[RPBE] ordered Sn0.625Si0.375 in P-43m: K_0 = 45 GPa
[SevenNet-l3i5 (machine-learned potential)] hafnium tungsten carbide (HfWC) in P3m1: K_0 = 246 GPa
[optB88-vdW] Cu-Sn-Bi compound Cu2SnBi in P-6m2: K_0 = 70 GPa
[SevenNet-l3i5 (machine-learned potential)] Sc2SiGeO7 in Cm: K_0 = 147 GPa
[MACE-MPA-0 (machine-learned potential)] half-Heusler ScPdSb: K_0 = 96 GPa
[MACE-MPA-0 (machine-learned potential)] TaWGe2Si2 in Amm2: K_0 = 191 GPa
[DFT-LDA] BiSbTe3 in P2/m: K_0 = 44 GPa
[PET-OMat-S (machine-learned potential)] A15 Mo3Al in Pm-3n: K_0 = 211 GPa
[EAM (force field)] Cu-Al compound Cu5Al in P2/m: K_0 = 146 GPa
[PET-MAD-S 1.6 (machine-learned potential)] Nb6Si2CN3 in Amm2: K_0 = 203 GPa
[DFT (PBE)] Sn3Si2GeC6 in Cm: K_0 = 152 GPa
[MACE-MPA-0 (machine-learned potential)] Nb2Si3C5 in R3m: K_0 = 174 GPa
[PET-OMAD-S (machine-learned potential)] Ta-W-Mo compound TaWMo2 in Fm-3m: K_0 = 253 GPa
[PET-OMat-S (machine-learned potential)] Li-Pd-Pt-Cd compound Li2Pd3Pt9Cd2 in Fmm2: K_0 = 167 GPa
[SevenNet-l3i5 (machine-learned potential)] ordered Mg0.6Zn0.4O in R-3m: K_0 = 154 GPa
[MACE-MPA-0+D3(BJ) (machine-learned potential)] HfZr3P4I4 in P3m1: K_0 = 26 GPa
[rigid-ion Morse (force field)] SnSiO4 in C2: K_0 = 47 GPa
[MACE-MPA-0 (machine-learned potential)] Ni-Ag-Al compound NiAgAl2 in R3m: K_0 = 103 GPa
[PET-OMat-S (machine-learned potential)] Ag-In-Sn compound AgInSn in Cm: K_0 = 47 GPa
[PET-OMat-S (machine-learned potential)] tungsten molybdenum chromium nitride (WMo2CrN4) in P-3m1: K_0 = 325 GPa
[DFT (PBE)] tin silicide (SnSi5) in P3m1: K_0 = 75 GPa
[GFN1-xTB (tight binding)] ZrNbMo4S12 in Cm: K_0 = 51 GPa
[SevenNet-0 (machine-learned potential)] LaNdB8C4 in I4/mmm (remark: not the ground state; doubtful: it relaxed to a cell whose proportions differ from the given one's by over 8%): K_0 = 203 GPa
[SevenNet-0 (machine-learned potential)] InGa3Al2As4N2 in Cm: K_0 = 59 GPa
[rigid-ion Morse (force field)] ZnSiO3 in R32: K_0 = 220 GPa; vs experiment: ZnSiO3 (high-pressure P21/c clinopyroxene): bulk modulus 68 GPa (high-pressure phase, K0 referred to zero pressure)
[DFT (PBEsol)] Cu3Au-type PdAu3: K_0 = 168 GPa
[rigid-ion Morse (force field)] scandium aluminum oxide (ScAlO3) in R3c: K_0 = 211 GPa; vs experiment: ScAlO3 (Pnma): bulk modulus 218 GPa (isothermal equation of state from diffraction to 5.2 GPa)
[MACE-MPA-0 (machine-learned potential)] CsKY2Cd2N4 in I-42m: K_0 = 38 GPa
[CHGNet 0.3.0 (machine-learned potential)] Hf4C3N in Pm-3m: K_0 = 273 GPa
[DFT (PBEsol)] Co-Ti compound CoTi in Pm-3m: K_0 = 179 GPa; vs experiment: bulk modulus 154 GPa
[PBE+D3(BJ)] TaWS2Se2 in P-6m2: K_0 = 59 GPa
[PET-MAD-S 1.6 (machine-learned potential)] scandium indium nitride (Sc5InN6) in Cmmm: K_0 = 191 GPa